Calculated properties

crystal  space group  system  method  computed band gap [eV]  experimental value
CuAu-ordered GaSb0.5As0.5  -  -  HSE03  0.2  GaSb0.5As0.5 (alloy, F-43m): band gap 0.81 eV
HfSSe  P3m1  nanosheet, 5-layer  LDA  0.4  -
stolzite (PbWO4)  -  (001) surface plane, d_slab = 11.9 Å  PBE0@PBE  5.0  bulk PbWO4 (scheelite, I41/a): band gap 3.9 eV
monoclinic HfO2  P21/c  (001) surface, 7.8 Å film  HSE06@PBE  6.1  bulk HfO2 (monoclinic, P21/c): band gap 5.7 eV
ScInO3  R-3  -  HSEsol  4.8  -
cubic Ca2Si  -  -  HSE06@PBE  1.1  Ca2Si (Pnma): band gap 0.9 eV (298 K)
PtZnGa2Al2(010) surface  R3m  d_slab = 6.3 Å  PBEsol  0.0  -
ordered SnS0.5Se1.5  C2/m  nanosheet, number of layers: 1  PBE+D3(BJ)  0.8  -
CuPt-ordered In0.5Al0.5P  -  -  rVV10  1.3  In0.5Al0.5P (zincblende random alloy, F-43m): smallest direct gap 2.6 eV (film, low-temperature optical absorption)
Li18Si5Ge3  P3m1  -  r2SCAN  0.0  -
SnPbS2(110) surface  P4/mmm  d_slab = 8.8 Å  HSE06  0.6  bulk SnPbS2 (Pnma): optical gap 1.05 eV
Sc4MgZnO8  F-43m  -  HSE06  5.4  -
ordered Cd0.5Zn0.5Te(11-20) surface  P3m1  d_slab = 8.8 Å  HSE06  2.7  -
ThRhGa(10-10) surface  P-62m  d_slab = 18.4 Å  r2SCAN  0.0  -
ScCoSi(010) surface  Pnma  d_slab = 5.9 Å  r2SCAN  0.0  -
Na2CuInP2  P-4m2  (001) surface, 14.2 Å film  HSE06  0.8  -